First-principles data

compound, symmetry, case, functional, theoretical band gap [eV], experimental value
Cu2CdSiSe4, I-42m, -, HSE06, 1.5, -
Y4Cu2ZnGa, R-3m, -, HSEsol, 0.0, -
SbN₂F₅, Immm, -, GW (G₀W₀@HSE06), 9.9, -
Cs₂ZnSi, Cmcm, -, HSEsol+SOC, 0.9, -
C₂Cl₄N₃P, Cmcm, P = 6 GPa, HSE06+D3(BJ), 4.4, -
C₆H₈N₂, P2₁/c, P = 6 GPa, rVV10, 2.1, -
HfWTi₂Si₄, Pmm2, -, LDA, 0.0, -
AgSb₂Br₁₂, P1̄, +1.2% isotropic strain within the (001) plane, HISS, 0.0, -
PbRu₂S₆, P3̄1m, P = 2 GPa, PBEsol, 0.0, -
1T-PdTe₂, -, "+3% (101̄0) biaxial strain, out-of-plane dimension fixed", MGGAC, 0.0, "unstrained PdTe2 (P-3m1): band gap = 0 eV (a metal, no gap)"
LaPdPb2, Cmcm, on the lattice of LaPdSn2, r2SCAN, 0.0, -
Sr4Te3S, Pm-3m, +2% uniaxial strain along [001], PBEsol, 1.7, -
KNaSr₂Cl₆, R3, -2.4% isotropic strain within the (101̄0) plane, HSE06, 6.6, -
PdNi₄Cu₄In₃, P3m1, -, HSE06, 0.0, -
TaW₃S₈, P6̄m2, cell parameters taken from TaW₃Se₈, rev-vdW-DF2, 0.0, -
Lu₂ScAgO₆, P1̄, -, HSE06, 2.3, -
KSrHfNbO6, F-43m, -, B1WC, 3.8, -
Mg2ZnSe2Te, I-4m2, +3.38% shear strain between [100] and [001], GLLB-SC, 2.9, -
CuV₄AlTe₈, P4̄2m, -, PBEsol, 0.0, -
Ti10Mn8FeRu, I4/mmm, -, EV93, 0.0, -
CH2P4, P1, -, HSE12s, 2.1, -
Al₃GaN₃P, P1, -, mBJ, 1.1, -
SrCuSb, P4/nmm, -, HSE06, 0.0, -
tiemannite (HgSe), -, "[110], [001] shear strain component = +2.4%", SCAN, 0.0, unstrained HgSe (F-43m): band gap = 0.0 eV (zero-gap material)
C38H22, P21/c, at 2 GPa, HSE06+D3, 1.8, -
Pd2GeSi, P21, -, HSE06, 0.0, -
Ru₂AgSn₄, R3̄m, -, r2SCAN, 0.0, -
wurtzite BeO, P63mc, -, HSE06@PBE, 9.5, band gap = 10.6 eV
YNiPb, P6₃/mmc, -, HSE06, 0.0, -
W2Pt3, P3m1, at 12 GPa, LAK, 0.0, -
CrWN2, Pmm2, +1.6% biaxial strain in the (001) plane, PBEsol, 0.0, -
CsRbAuBr₄, Pmmm, -, PBEsol, 0.0, -